Simulation summary

r2SCAN+rVV10 run on SnGe8 in P-3 finished: magnetization M = 0.00 μ_B/atom
r2SCAN+rVV10 run on Al9O in P3m1 finished: V/N = 14.8 Å3/atom
r2SCAN+rVV10 run on Ga2SnGeTe2 in R3m finished: G = 20 GPa, E = 49 GPa
DFT-r2SCAN run on Na8Ba4Mg3Zn(PO4)8 in P-1 finished: G = 49 GPa, E = 123 GPa
r2SCAN+rVV10 run on GeSi14C15 in Cm finished: ΔE_f = -0.28 eV/atom
DFT-r2SCAN run on TaNbN3 in Pmmn, (001) surface finished: vacuum work function = 5.17 eV
DFT-HSE06 run on Gd2CrSiO8 in I-4m2 finished: calculated minimum direct band gap = 2.30 eV
DFT-r2SCAN run on FeCo4Ge in Cmme finished: K_0 = 185 GPa
DFT-r2SCAN run on LiCaYMoO6 in Pc, (011) surface finished: γ_surf = 0.95 J m-2
DFT-r2SCAN run on La3InHf5Se3S10 in Fmm2 finished: theoretical density = 6.15 g cm⁻³, E_compound − E_competing phases = 14 meV/atom, cohesive energy E_c = 5.69 eV/atom, N(E_F) = 0.28 per eV per atom
Slack's formula on r2SCAN's elastic constants run on Li3Y7Ge2S8 in P1 finished: Slack-model lattice thermal conductivity κ_L at 300 K = 6.0 W/m·K
DFT-r2SCAN run on Ti10N13 in C2/m finished: ΔE_f = -1.66 eV/atom
DFT-r2SCAN run on Mn2Co2GeSi in P21/m finished: ΔE_f = -0.34 eV/atom
a learned potential, on slabs that it relaxed and DFT didn't run on KLi11Au6Sn6 in P-3m1 finished: area-weighted surface energy of the Wulff shape (MLIP-relaxed slabs, no DFT relaxation) = 0.66 J m-2, relative area of the predominant {hkl} family on the equilibrium crystal shape (ECS), from MLIP-optimized slabs without DFT reoptimization = 41 %, Wulff shape flatness (MLIP-relaxed slabs, no DFT relaxation) = 1.67, elongation of the Wulff construction from slabs optimized with a machine learning interatomic potential but not with DFT = 1, Wulff shape sphericity (MLIP-relaxed slabs, no DFT relaxation) = 0.87
DFT-r2SCAN run on BeAl2SnN4 in Pmn21 finished: ΔE_f = -1.03 eV/atom
r2SCAN+rVV10 run on BiNb18Sb10HTe31 in Cm, nonmagnetic calculation finished: ΔE_f = -0.46 eV/atom
rev-vdW-DF2 run on marcasite-type OsTe2 finished: V/N = 23.4 Å3/atom [measured: OsTe2 (Pa-3): volume 21.81 Å³/atom (diffraction)]
DFT-r2SCAN run on BaW24Al6B24 (001) surface in P-42m finished: γ_surf = 0.73 J m-2
DFT-HSE06 run on Cu2AlBSe4 in I-4 finished: magnetization M = 0.00 μ_B/atom
r2SCAN+rVV10 run on K3GaSb2 in Ibam finished: K_0 = 17 GPa
DFT-r2SCAN run on Cd3Hf5O13 (40-41) surface in R-3 finished: γ_surf = 0.90 J m-2
HSEsol run on Li4Sr2CaSi2N6 in C2/m finished: ΔE_f = -1.06 eV/atom
r2SCAN+rVV10 run on TaOI2 in C2/m finished: calculated minimum direct band gap = 1.25 eV
the study of adsorption in HSE06+D4 (starting from r2SCAN's structures) run on Li2BiSbO6 (001) surface in C2, slab: large finished: OH adsorption energy (HSE06+D4) = 2.45 eV
DFT-r2SCAN run on NbCu2Au15In2 (101) surface in C2/m finished: vacuum work function = 4.56 eV
DFT-HSE06 run on K4CuCl5 in P2/c finished: calculated band-gap energy = 4.72 eV
DFT-r2SCAN run on CsNb2Ir17 in P-3m1, face: (0 0 1) finished: {0001} Wulff area fraction = 77 %
r2SCAN+U run on Ti11SiO24 in C2 finished: V/N = 11.2 Å3/atom
DFT-r2SCAN run on GdBi3O6 in P-4 finished: area-averaged γ of the equilibrium crystal shape (ECS) = 0.27 J m-2, fractional area of the dominant set of symmetry-equivalent faces on the Wulff polyhedron = 84 %, flatness of the Wulff construction = 1, degree of elongation of the equilibrium particle shape = 2.64, formation energy of a 5 nm nanoparticle = -1.785 eV/atom
DFT-r2SCAN run on Gd3BiO3 in C2/m finished: K_0 = 98 GPa
DFT-r2SCAN run on Na2Zn2O3 in P43212 finished: magnetization M = 0.00 μ_B/atom
r2SCAN+rVV10 run on Rb2NaLiSr4I12 in C2/m finished: V/N = 46.0 Å3/atom